First-principles data

When β-K₂CO₃ (+1.5% uniaxial strain along [010], other dimensions held) is calculated with DFT (PBE), the CBM effective mass is 0.60 mₑ. We ran DFT (PBE) on rhombohedral Co₈MoNb₂Ta (R3m, rhombohedral) (remark: doubtful) and found that its magnetic moment is 0.00 μB per atom. When Na2GeO3 (Cmc21) (on the lattice of Na2SiO3) is calculated with DFT (PBEsol), the minimum optical phonon frequency ω_min at the Γ point (imaginary modes negative) is 127.5 1/cm, the mean clamped-ion dielectric constant is 2.760 and the orientationally averaged refractive index in the long-wavelength limit is 1.661. Experiment gives unstrained Na2GeO3 (orthorhombic, Cmc21) a refractive index of 1.59 (at 589 nm, single value). We ran r2SCAN meta-GGA on Na3As-type Rb₃Sb (remark: doubtful) and found that its directional harmonic mean hole mass ⟨1/mh*⟩⁻¹ is 1.369 mₑ. We ran mBJ on MgZnO2 (P3m1) (+3% biaxial strain in the (0001) plane, other dimensions held) and found that its theoretical band-gap energy is 3.34 eV. Experiment gives MgZnO2 (alloy, P63mc) a band gap of 4.5 eV (film). We ran DFT (PBE) on monoclinic GaInS₃ (C2/m, monoclinic) and found that its smallest first-neighbour distance of gallium is 2.296 Å and its distance from Ga to its farthest first-shell neighbor is 2.348 Å. When trigonal GaIn₃Te₂Se₂ (P3m1, trigonal) (+0.5% biaxial strain in the (0001) plane) is calculated with PBE+D3(BJ), the a-axis lattice constant is 4.134 Å, the cell length c is 16.90 Å, the D_calc is 5.492 g cm⁻³, the average nearest-neighbour interatomic distance is 2.703 Å, the smallest first-neighbour distance of gallium is 2.627 Å and the distance from Ga to its farthest first-shell neighbor is 2.697 Å. We ran MACE-MPA-0 (machine-learned potential) on Al3P2As (P3m1) and found that its elastic stiffness constant C44 is 36.33 GPa, its Poisson's ratio (Hill) is 0.307, its hardness (Vickers, empirical estimate) is 6.203 GPa, its longitudinal sound velocity vl (polycrystalline) is 7.250 km/s, its shear sound speed (polycrystalline) is 3.828 km/s and its θD from elastic constants is 458.2 K. We ran LAK on TiBiLa2O6 (R3) and found that its largest atomic spin magnetic moment is 0.353 μ_B. We ran DFT (PBEsol) on GaAlNSb (P3m1) and found that its atomic volume is 18.0 A^3/atom. When tetragonal NiTiSi₂ (P4/mmm, tetragonal) is calculated with r2SCAN meta-GGA, the average DOS within approximately ±0.2 eV of the Fermi level is 0.444 states/eV per atom and the mean carrier speed at the Fermi energy is 4.597 10⁵ m/s. We ran DFT (PBEsol) on orthorhombic CoMnF₄ (Cmmm, orthorhombic) (-1.6% uniaxial strain along [100]) and found that its atomic volume is 11.9 A^3/atom. We ran DFT (PBE) on monoclinic AlBiO₃ (C2/m, monoclinic) and found that its ⟨d⟩ from the Bi site to its 4 NNs is 2.289 Å. We ran DFT (PBE) on In2GeSiO7 (Cm) (remark: doubtful: it includes the strain energy of another functional's geometry) and found that its enthalpy of formation is -1.88 eV per atom. We ran DFT-LDA on rhombohedral BiSbTe₃ (R3m, rhombohedral) and found that its shear modulus (VRH average) is 25.54 GPa, its Young's modulus E in the Hill approximation is 63.66 GPa, its elastic stiffness constant C11 is 82.72 GPa, its elastic stiffness constant C12 is 21.94 GPa and its elastic stiffness constant C13 is 29.53 GPa. When orthorhombic VLiCsO₃ (Cmcm, orthorhombic) is calculated with PBE+U, the largest atomic spin magnetic moment is 1.050 μ_B. We ran PET-OMat-S (machine-learned potential) on monoclinic Al₃In₃P₂As₄ (Cm, monoclinic) and found that its atomic volume is 25.4 A^3/atom. We ran PET-MAD-S 1.6 (machine-learned potential) on trigonal Zr₂TaSi₃C₆ (P3m1, trigonal) and found that its atomic volume is 12.9 A^3/atom. When tetragonal LuYB₄C₄ (P4/m, tetragonal) is calculated with DFT (PBEsol), the enthalpy of formation is -0.47 eV per atom. When rhombohedral In₃AlO₆ (R32, rhombohedral) (R3 order with 38% unlike pairs) is calculated with DFT-LDA, the enthalpy of formation is -2.28 eV per atom. We ran DFT (PBE) on orthorhombic NbW₂VS₈ (Pmm2, orthorhombic) (remark: doubtful) and found that its largest atomic spin magnetic moment is 1.109 μ_B. We ran PBE+D3(BJ) on rhombohedral TaTe₂ (R3m, rhombohedral) and found that its D_calc is 9.436 g cm⁻³, its average nearest-neighbour interatomic distance is 2.788 Å, its a-axis lattice constant is 3.636 Å, its cell length c is 20.11 Å and its ⟨d⟩ from the Te site to its 3 NNs is 2.789 Å. In experiments on TaTe2 (phase not stated), the density is 9.4 g/cm³ (monoclinic). When tetragonal Tl₂V₃Sc₃C₂ (P4̄m2, tetragonal) (-1% biaxial strain in the (110) plane) is calculated with DFT-LDA, the average DOS within approximately ±0.2 eV of the Fermi level is 0.618 states/eV per atom, the spin polarisation in the vicinity of the Fermi level is -19.15 % and the largest atomic spin magnetic moment is 1.122 μ_B. When hexagonal Zn₅Ca (P6/mmm, hexagonal) is calculated with DFT (PBE), the enthalpy of formation is -0.22 eV per atom. Experiment gives it a formation enthalpy of -138.1 kJ/mol, or -0.2386 eV/atom (ξ).